Task: estimate the GW (G₀W₀@PBE) result for Na₃LiS₄ in P3̄m1 (+1.2% (0001) biaxial strain).
Answer: calculated energy gap 3.0 eV

Q: What does PBE give for monoclinic ZrO₂ (shear strain of +3.6% between the [010] and [001] directions)?
A: The calculated energy gap is 3.7 eV.
In the lab, unstrained ZrO2 (P21/c) shows a band gap of 5.5 eV.

Q: What does PBEsol give for CuO in P4₂/mmc (uniaxial strain ∥ [110]: +2%)?
A: The calculated energy gap is 0.0 eV.

Task: estimate the r2SCAN+D3(BJ) result for CaCO3 in Pnma (+1.6% biaxial strain in the (001) plane, other dimensions held).
Answer: calculated energy gap 5.5 eV